When ZnHoCsTe₃ (Cmcm) (cell and ions relaxed in r2SCAN+rVV10) is calculated with LC-ωPBE (remark: 4f levels left out), the calculated minimum direct band gap is 6.41 eV. Experiment gives it a band gap of 2.12 eV (orthorhombic, approximate).

When Hg₆Cs₂S₇ (P4₂nm) (cell and ions relaxed in r2SCAN+rVV10) is calculated with B3LYP, the calculated minimum direct band gap is 1.82 eV. As measured, it has a band gap of 1.63 eV (single crystal, direct, undoped).

We ran rev-vdW-DF2 on K3YF6 (P21/c) and found that its calculated minimum direct band gap is 6.62 eV.

We ran HSE06 on NaBO₂ (R3̄c) and found that its calculated minimum direct band gap is 5.90 eV.

We ran HISS on Cd₃Cs₂Te₄ (Ibam) (cell and ions relaxed in r2SCAN+rVV10) and found that its calculated minimum direct band gap is 2.79 eV. Experiment gives it a band gap of 2.45 eV (single crystal, direct, undoped).

We ran optB86b-vdW on Zn₂PN₃ (Cmc2₁) and found that its calculated minimum direct band gap is 3.33 eV.

When Er3Al5O12 (Ia-3d) is calculated with r²SCAN+D3 (remark: 4f levels left out), the calculated minimum direct band gap is 5.33 eV.

We ran HSE06, corrected for spin-orbit coupling on calciotantite (Ta₄CaO₁₁) and found that its calculated minimum direct band gap is 5.11 eV. Experimentally, Ta4CaO11 (P6322) has a band gap of 4.5 eV (optical transmission).

We ran r²SCAN0 on orthorhombic I and found that its calculated minimum direct band gap is 2.98 eV. Experimentally, it has a band gap of 1.3 eV.

When columbite Nb₂MgO₆ is calculated with r²SCAN0, the calculated minimum direct band gap is 6.41 eV. In the lab, Nb2MgO6 (Pbcn) shows an optical gap of 4.2 eV (single crystal, 15 K, optical absorption edge).

When wolframite TaInO₄ (with r2SCAN cell and atomic positions) is calculated with HSE06 with spin-orbit coupling, the calculated minimum direct band gap is 5.50 eV.

We ran PBE0 on Rb3Sb2Br9 (P-3m1) (on the r2SCAN+rVV10 structure) and found that its calculated minimum direct band gap is 2.96 eV. Experiment gives it an optical gap of 2.48 eV (at an unstated temperature).